When AgCo2Y in P4/mmm, #123 (at the lattice parameters of ScCo2Ag) is calculated with HSE06, the calculated energy band gap is 0.00 eV. We ran HSE06 on Al2LuSi2 in P-3m1, #164 ((0001) plane strained biaxially by +1.6%) and found that its calculated energy band gap is 0.00 eV. When AuCsS in Cmcm, #63 is calculated with HSE06, the calculated energy band gap is 2.69 eV. We ran LDA on TlLi2AsS4 in I-42m, #121 and found that its calculated energy band gap is 1.08 eV. We ran PBEsol+DMFT on RhIr2V in P4/mmm, #123 and found that its calculated energy band gap is 0.00 eV. When Cu2Te2S in C2/m (on the lattice of Ag2Te2S) is calculated with HISS+SOC, the calculated energy band gap is 0.00 eV. When NbTi5C3N3 in P4mm is calculated with HSE06, the calculated energy band gap is 0.00 eV. We ran GW (G₀W₀@HSE06) on AgGaSe2 in P-4m2 and found that its calculated energy band gap is 1.26 eV. Experiment gives AgGaSe2 (I-42d) a band gap of 1.83 eV. When SnGeBi2S5 in R3m is calculated with HSE03 (remark: doubtful: the gap is so narrow that the bands may be crossed or inverted), the calculated energy band gap is 0.12 eV. When C40 vanadium disilicide is calculated with HSE12s, the calculated energy band gap is 0.00 eV. When VSi2 (P6222) is measured, the band gap is 0 eV (a metal, no gap). When Cd4HgSTe4 in R3m, #160 (at the lattice parameters of HgZn4STe4) is calculated with HSEsol, the calculated energy band gap is 0.71 eV. When AlGa3P3Sb in Amm2, #38 is calculated with WC, the calculated energy band gap is 0.40 eV. When CdMgSeS in I4_1md, #109 is calculated with PBE0-1/3, the calculated energy band gap is 2.63 eV. When GaInBa6O10 in I-42m, #121 ((001) plane strained biaxially by -1.5%) is calculated with r2SCAN+D3(BJ), the calculated energy band gap is 0.00 eV. When AgLaMgNa in F-43m, #216 is calculated with N12-SX, the calculated energy band gap is 0.00 eV. When Li2TeIBr5 in Cm is calculated with HSE06+D3, the calculated energy band gap is 2.80 eV. We ran HSE06 on Al4P3As in Amm2, #38 ((010) plane strained biaxially by -3%) and found that its calculated energy band gap is 1.63 eV. We ran HSE06 on ZrHf3C4 in Pmmm and found that its calculated energy band gap is 0.00 eV. We ran SG4 on CuW in P4/mmm, #123 and found that its calculated energy band gap is 0.00 eV. When YBa2SbO6 in R-3, #148 (at the lattice parameters of Ba2BiSbO6) is calculated with r2SCAN (remark: doubtful), the calculated energy band gap is 4.14 eV. When Li2ZnSiS4 in Pmn2_1, #31 is calculated with r2SCAN, the calculated energy band gap is 3.41 eV. Experimentally, Li2ZnSiS4 (orthorhombic) has a band gap of 3.9 eV. We ran GW (G₀W₀@HSE06) on CuLa2LiO2S2 in P-4m2, #115 (+1.6% biaxial strain in (100), no Poisson relaxation) and found that its calculated energy band gap is 3.44 eV. When Al2GaInP4 in Amm2, #38 (+1% biaxial strain in (001), no Poisson relaxation) is calculated with HSEsol, the calculated energy band gap is 2.07 eV. We ran HSE06 on InKCl3 in R3, #146 and found that its calculated energy band gap is 3.03 eV. When zinc metatitanate in Cmc2_1, #36 is calculated with DD-RSH-CAM, the calculated energy band gap is 5.31 eV. Measurements on ZnTiO3 (R-3) find a band gap of 3.1 eV. We ran HSE06 on Al5NP4 in Imm2, #44 and found that its calculated energy band gap is 1.26 eV. We ran r2SCAN on Rh5Ti in Cmmm, #65 and found that its calculated energy band gap is 0.00 eV. We ran PBE0 on IrNaTe2 in P6_3/mmc, #194 ((0001) plane strained biaxially by +1.5%) and found that its calculated energy band gap is 1.60 eV. We ran HSE06 on NaCl-type zinc monoselenide ((001) plane strained biaxially by +3%) and found that its calculated energy band gap is 0.00 eV. In experiments on unstrained ZnSe (zincblende, F-43m), the band gap is 2.82 eV (0 K). When BaMg2SbBi in P3m1 is calculated with HSE06, the calculated energy band gap is 1.27 eV. We ran RS-DDH on Li5HF4 in R-3m, #166 (+3% biaxial strain in (0001), no Poisson relaxation) and found that its calculated energy band gap is 8.58 eV. We ran evGW0@r2SCAN on Zn2CdS3 in I-4m2, #119 (+3% biaxial strain in (001), no Poisson relaxation) and found that its calculated energy band gap is 2.85 eV.